Computed values

The (11-20) face of InGaAs2 [No. 166] (3.9 Å thin film) was studied in r²SCAN+SOC (remark: doubtful), where its work function equals 4.81 eV. Br substituting for C in rock-salt HfC [Fm-3m] (1 in 16) was studied in PET-MAD-S 1.6 (machine-learned potential), where its substitution energy equals 2.21 eV. Within hybrid DFT (HSE06), the (100) surface of Pb2SeTe [I41/amd] (9.4 Å film) is found to have an electron affinity of 3.61 eV. The (110) face of HfZrRuCo [No. 216] (9.0 Å thin film) was studied in DFT (PBEsol), where its surface energy equals 1.98 J/m². Within DFT (r2SCAN), substitutional cadmium on the aluminum site (Cd_Al) in MoSi2-type Au2Al (on 1 of 16 sublattice sites) is found to have a lattice constant a of 3.341 Å, a lattice constant c of 8.882 Å, a mean distance from the doped site to its 14 nearest neighbours of 3.004 Å and a change in volume per atom of 0.902 %. Substitutional ruthenium on the iron site (Ru_Fe) in Ta3FeS6 [No. 182] (on 1 of 4 sublattice sites) was studied in DFT (PBEsol), where its density of states within about 0.4 eV of the Fermi level equals 0.355 states/eV per atom, its spin polarisation near the Fermi level equals 1.22 %, its net spin moment of the cell equals 1.623 μB and its largest spin moment on one atom equals 0.415 μB. The (010) face of HgZn4S3Se2 [No. 44] (7.9 Å thin film) was studied in HISS+SOC, where its calculated smallest direct gap equals 2.876 eV. Ag2ZnAlTe4 [No. 5] was studied in r²SCAN+D4, where its calculated band gap equals 0.00 eV. Within DFT (PBEsol), Ag2Cu3 [No. 129] is found to have a volume of 13.5 Å³ per atom. Within DFT (r2SCAN), neutral nickel on the palladium site (Ni_Pd) in ScPdNi4 [No. 216] (supercell size: 24 atoms) is found to have a mean outward shift of the defect site's first shell of neighbours of -0.025 Å and a largest shift of a host atom of 0.030 Å. CaMg2Au2 [No. 139] was studied in HSE12s, where its density of states within about 0.4 eV of the Fermi level equals 0.372 states/eV per atom. Within evGW@r²SCAN, delafossite CuGaO2 [R-3m] is found to have a calculated widest gap near the Fermi level of 2.754 eV and a calculated gap between filled and empty levels of 2.754 eV. When it is measured, the band gap is 2.55 eV (powder, optical absorption). The (100) surface of Rb2CrCl4 [I4/mmm] (5.0 Å film) was studied in HSE12s, where its net moment equals 0.57 μB per atom. Within DFT (LDA), TlO3Cl [No. 160] is found to have a volume of 15.0 Å³ per atom. RuFeP2 [No. 26] was studied in MS-PBEl, where its density of states within about 0.4 eV of the Fermi level equals 0.342 states/eV per atom, its spin polarisation near the Fermi level equals -23.54 % and its largest spin moment on one atom equals 0.335 μB. Within HSEsol, Ti3VTe6 [R-3] (remark: doubtful) is found to have a largest spin moment on one atom of 2.505 μB. A neutral Nb-on-Mg antisite in MgNbPt2 [P4/mmm] (32-atom cell) was studied in vdW-DF3-opt2, where its density of states within about 0.4 eV of the Fermi level equals 0.566 states/eV per atom. The (101) surface of Ca2Rh [I4/mcm] (6.9 Å film) was studied in DFT (PBEsol), where its surface energy equals 0.79 J/m². Within DFT (PBEsol), the (111) face of vacancy-ordered double perovskite Cs2TeBr6 (6.3 Å thin film) is found to have an electron affinity of 3.77 eV. The (100) face of SrFeCoSi2 [No. 119] (7.9 Å thin film) was studied in HISS, where its density of states within about 0.2 eV of the Fermi level equals 0.169 states/eV per atom, its spin polarisation near the Fermi level equals 99.75 % and its largest spin moment on one atom equals 2.501 μB. Within r²SCAN+rVV10, WSe3 [No. 63] is found to have an energy of formation of 0.01 eV per atom. Substitutional nickel on the iron site (Ni_Fe) in Cr6MnFe [No. 123] (on 1 of 4 sublattice sites) was studied in DFT (r2SCAN) (remark: doubtful), where its largest spin moment on one atom equals 3.436 μB. Substitutional aluminum on the germanium site (Al_Ge) (site 2 of 3) in Ge2Si [No. 20] (on 1 of 32 sublattice sites) was studied in hybrid DFT (HSE06) (remark: doubtful: it includes the strain energy of another functional's geometry), where its substitution energy equals 0.75 eV. ZrSnPtSe6 [Cm] was studied in rev-vdW-DF2, where its mean electron mass equals 0.64 electron masses.